Within r2SCAN+rVV10, Al$_2$MgGeN$_4$ in Pmn2$_1$ is found to have a net magnetic moment μ of 0.00 μB per atom.
CoCeSb$_2$ in P4/nmm was studied in r2SCAN+rVV10 (remark: the magnetic order is undecided), where its net magnetic moment μ equals 0.12 μB per atom.
Within r²SCAN, HgAg$_2$Se$_2$ in C2/m is found to have a net magnetic moment μ of 0.00 μB per atom.
Within r2SCAN+D4, orthorhombic GeS in Pnma is found to have a net magnetic moment μ of 0.00 μB per atom.
Within r2SCAN+rVV10, ZrRuH3 in Pm-3m (remark: the magnetic order is undecided) is found to have a net magnetic moment μ of 0.00 μB per atom.
Within r2SCAN+rVV10, pyrochlore Pb2Ta2O7 in Fd-3m is found to have a net magnetic moment μ of 0.00 μB per atom.
Within r²SCAN, AgGdBaTe$_3$ in Cmcm (remark: the magnetic order is undecided) is found to have a net magnetic moment μ of 0.00 μB per atom.
Y2Zn3 in Cmmm was studied in r²SCAN, where its net magnetic moment μ equals 0.00 μB per atom.
Within r²SCAN, Cu$_2$ZrP$_2$ in P-3m1 is found to have a net magnetic moment μ of 0.00 μB per atom.
Hg$_2$MgTe$_3$ in Cc was studied in r2SCANh, where its net magnetic moment μ equals 0.00 μB per atom.
Within optB86b-vdW, PaNBr in R-3m is found to have a net magnetic moment μ of 0.00 μB per atom.
Sn$_7$Ag$_{24}$Rh in Imm2 was studied in r²SCAN, where its net magnetic moment μ equals 0.00 μB per atom.
Ga2Se3 in C2/c was studied in r²SCAN, where its net magnetic moment μ equals 0.00 μB per atom.
Within GGA-PBEsol, RbY3Pt8 in R3m is found to have a net magnetic moment μ of 0.00 μB per atom.
As measured, TiYO3 (Pnma) has a saturation moment per atom of 0.168 μB (orthorhombic GdFeO3-type perovskite, single crystal, 5 K, SQUID magnetometry). Within r²SCAN, perovskite TiYO$_3$ in Pnma is found to have a net magnetic moment μ of 0.20 μB per atom.
Within r2SCAN+rVV10, ZrHfN$_2$ in R-3m is found to have a net magnetic moment μ of 0.00 μB per atom.
Within r2SCAN+U, Ni$_6$GeO$_8$ in Fm-3m is found to have a net magnetic moment μ of 0.00 μB per atom.
Within r2SCAN+rVV10, Cd5Se4S in R3m is found to have a net magnetic moment μ of 0.00 μB per atom.
Within r²SCAN, NiSi in Pmmn is found to have a net magnetic moment μ of 0.00 μB per atom.
Within r2SCAN+rVV10, Zr$_3$HfN$_4$ in Pm-3m is found to have a net magnetic moment μ of 0.00 μB per atom.
AgInTeSe in I212121 was studied in r2SCAN+rVV10, where its net magnetic moment μ equals 0.00 μB per atom.
Within r²SCAN, SnFe$_5$ in Cmmm is found to have a net magnetic moment μ of 2.18 μB per atom.
Al$_2$Pt$_3$Sr in P6/mmm was studied in r²SCAN, where its net magnetic moment μ equals 0.00 μB per atom.
Within r2SCAN+rVV10, BiSc$_2$Te in R-3m is found to have a net magnetic moment μ of 0.00 μB per atom.